{"formula": "chalcopyrite MgSiAs2", "sg": "I-42d", "case": "Mn substituting for Mg, 1 in 10", "xc": "r²SCAN", "calculated max. energy gap near EF [eV]": 1.312, "calculated gap between the highest occupied and lowest unoccupied levels [eV]": 1.312, "expt.": "undoped MgSiAs2 (I-42d): optical gap = 1.83 eV (at an unstated temperature)"}
{"formula": "Cd1 Pb2 S2 Se1", "sg": "I4/mmm", "case": "lead-site bismuth, sublattice concentration 1/10", "xc": "DFT-LDA", "density of states N(E) averaged over approximately EF ± 0.4 eV [states/eV per atom]": 0.154}
{"formula": "Ac1 Br1 H1 I1", "sg": "R3m", "case": "bromine-site sulfur, sublattice concentration 1/7", "xc": "DD-r2SCANH", "calculated max. energy gap near EF [eV]": 3.600, "net spin magnetisation per cell [μ_B]": 1, "maximum local spin moment [μ_B]": 0.491}
{"formula": "Ag1 Cd1 In1 S3", "sg": "Cm", "case": "(010)-oriented surface, 6.1 Å thick film", "xc": "HSE", "specific surface energy [J m-2]": 0.4}
{"formula": "Ca1 F6 In1 V1", "sg": "P312", "case": "neutral copper interstitial, cell size N_atoms = 27", "xc": "r²SCAN", "net spin magnetisation per cell [μ_B]": 7, "maximum local spin moment [μ_B]": 2.164}
{"formula": "Ag4 Ca5 Zn1", "sg": "P4/mmm", "xc": "HSE", "remark": "doubtful: it includes the strain energy of another functional's geometry", "formation enthalpy [eV/atom]": -0.2}
{"formula": "Ga1 Mg1 Sc1", "sg": "P6₃/mmc", "case": "(101̄0)-oriented surface, 8.2 Å thick film", "xc": "HSE12s", "calculated bandgap energy [eV]": 0.0}
{"formula": "CdI2-type TiTe₂", "xc": "rev-vdW-DF2", "density of states N(E) averaged over approximately EF ± 0.4 eV [states/eV per atom]": 0.551}